formula & symmetry & system & experiment & functional & remark & result \\
\hline
hexagonal Zn$_3$K$_2$N$_2$Te & P6/mmm, #191 & pressure: 0.5 GPa & - & LDA & doubtful & lattice constant c 5.721 Å \\
rhombohedral Al$_7$Mo$_6$ & R-3m, #166 & ε_[11-20] = +1.6%, uniaxial & - & PBEsol & - & lattice constant c 26.22 Å; density 6.602 g/cm³; mean distance to the nearest neighbour 2.532 Å; shortest distance from Al to its first shell of neighbours 2.473 Å; longest distance from Al to its first shell of neighbours 2.991 Å; mean transverse strain -0.353 % \\
rhombohedral CdK$_4$P$_2$ & R-3m, #166 & - & c = 26.984 Å (single crystal, single-crystal X-ray diffraction) & PBE & doubtful & lattice constant c 27.31 Å \\
rhombohedral NiCo$_2$RuSi$_8$ & R3m, #160 & ε$_{biax}$ = -2% in the (10-10) plane & - & PBE & - & lattice constant c 37.90 Å; density 5.242 g/cm³; mean distance to the nearest neighbour 2.299 Å; shortest distance from Si to its first shell of neighbours 2.241 Å; longest distance from Si to its first shell of neighbours 2.809 Å; strain normal to the (10-10) plane 2.352 % \\